Simulation summary

crystal	symmetry	case	method	remark	mean atomic volume [Å3/atom]	measured
HfSnPtSe₆	R3, no. 146	at 2 GPa	rev-vdW-DF2	-	23	-
NbTa2Pt2Al4	C222	at 4 GPa	r2SCAN+SOC	-	16	-
Sc₂CoGa	P4/mmm, no. 123	-	DFT (LDA)	-	16	-
alpha-MgH2	P42/mnm	-	DFT (r2SCAN)	-	10	volume = 10.27 Å³/atom (diffraction)
CoIn₂	Fddd, no. 70	at 10 GPa	hybrid DFT (HSE06)	-	17	CoIn2 (Fddd) at ambient pressure: volume = 18.46 Å³/atom (diffraction)
Ca₂CoTeO₆	P2₁/c, no. 14	without spin polarization	DFT (r2SCAN)	-	11	-
Mg₂Pt₉Au	P4/mmm, no. 123	-	hybrid DFT (HSE06)	-	15	-
C₂₈H₂₄N₂O₄S₄	P-1, no. 2	-	r2SCAN+D3(BJ)	doubtful: the cell isn't fully relaxed	10	volume = 10.78 Å³/atom (296 K, diffraction)